We ran DFT-r2SCAN on the (012) surface plane of LiBa<sub>3</sub>RuNb<sub>4</sub>O<sub>15</sub> (space group Pmc2<sub>1</sub>) and found that its surface energy γ is 0.99 J/m².

We ran r²SCAN+rVV10 on ZrSn<sub>2</sub>Se<sub>6</sub> (space group P3m1) and found that its crystal density is 5.64 g/cm3, its ΔE vs. competing phases is 2 meV per atom and its E<sub>coh</sub> is 4.05 eV per atom.

When MnAgAs (space group P4/nmm) is calculated with DFT-r2SCAN, the max. atomic moment is 3.75 μB, the magnetisation μ<sub>0M</sub> is 0.00 T, the magnitude of the spin polarisation of the Fermi-level density of states is 0.00 % and the energetic preference for ferromagnetism over the lowest-lying alternative ordering is -272.6 meV per magnetic atom.

We ran DFT-HSE06 on NaAuNb<sub>4</sub>Br<sub>4</sub>F<sub>24</sub> (space group P-1) and found that its calculated minimum direct energy gap is 1.88 eV.

When MoMnC (space group P4/mmm) is calculated with DFT-r2SCAN, the elastic shear modulus is 104 GPa and the Young's modulus is 269 GPa.

We ran DFT-r2SCAN on BaV2Sb2 (space group Pm) and found that its mean atomic volume is 27.0 Å³ per atom.

We ran DFT-r2SCAN on the (102) surface plane of Sr<sub>2</sub>ReO<sub>4</sub> (space group P4/n) and found that its surface energy γ is 0.80 J/m².

When cubic lanthanum sesquioxide (space group Ia-3) is calculated with DFT-r2SCAN, the heat of formation is -3.68 eV per atom. As measured, La2O3 (P-3m1) has a formation enthalpy of -1790 kJ/mol (298 K, thermochemical tables).